Calculated properties

Compound & Space group & Case & Method & Result & lab value \\
\hline
InGaAsSb & Pmm2 & -1.6% (100) biaxial strain & GGA-PBEsol & lattice constant a 4.337 Å; lattice constant b 4.257 Å; lattice constant c 6.027 Å; density 5.689 g/cm³; mean distance to the nearest neighbour 2.567 Å; shortest distance from Sb to its first shell of neighbours 2.610 Å & - \\
wurtzite CdTe & P63mc & - & DFT-LDA & hole mass (harmonic mean over directions) 0.156 m_e & CdTe (F-43m): hole mass 0.72 mₑ (of the heavy hole) \\